Calculated properties

r2SCAN-L run on Pt1 Ti5 (No. 10) finished: calculated band-gap energy = 0.00 eV
mTASK run on HfRh3Ge2 (P63/mmc), (10-10) surface, 3.7 Å film finished: calculated band-gap energy = 0.00 eV
rev-vdW-DF2 run on N5 Nb3 Ta1 V1 (No. 8) finished: calculated band-gap energy = 0.00 eV
r²SCAN run on Ba1 F6 Mo1, thin film exposing the (112̄0) face, ~11 Å thick, indexed on the ordered crystal's axes, outermost F replaced by Cl (remark: doubtful: so small a gap may close between the k-points) finished: calculated band-gap energy = 0.04 eV
HSE06 run on Co (0001) (No. 191), d_slab = 11.2 Å finished: calculated band-gap energy = 0.00 eV [observed: bulk Co (P63/mmc): band gap = 0 eV (a metal, no gap)]
HSE06 run on Bi1 Cu1 In6 (No. 123) finished: calculated band-gap energy = 0.00 eV
N12-SX run on F3 K1 Li2 (100) (No. 139), d_slab = 7.5 Å finished: calculated band-gap energy = 7.57 eV
HSE06 run on NbAu (P4/mmm), (110) surface, 12.0 Å film finished: calculated band-gap energy = 0.00 eV
r2SCAN+SOC run on As1 Cu1 S1 Si1 (No. 160) finished: calculated band-gap energy = 0.38 eV
LDA run on K3RbNa2Ir2Br12 (Cm) finished: calculated band-gap energy = 1.58 eV
PBEsol run on Ca1 La2 P1, thin film exposing the (112̄0) face, ~8 Å thick, indexed on the ordered crystal's axes, outermost Ca replaced by Ba finished: calculated band-gap energy = 0.00 eV
HSE06 run on O8 Sn1 Ti3 (No. 71) finished: calculated band-gap energy = 3.42 eV
r²SCAN run on Pd5 Te1 (No. 65) finished: calculated band-gap energy = 0.00 eV [observed: Pd5 Te1 (phase not stated): band gap = 0 eV (a metal, no gap)]
r²SCAN run on CdHg4STe4 (Imm2) finished: calculated band-gap energy = 0.00 eV
HSE03 run on C4 Ta2 W1 Zr1 (112̄0) (No. 160), d_slab = 6.3 Å finished: calculated band-gap energy = 0.00 eV
r²SCAN run on Mn7 Nb6 (101̄1) (No. 166), d_slab = 12.4 Å (remark: doubtful) finished: calculated band-gap energy = 0.00 eV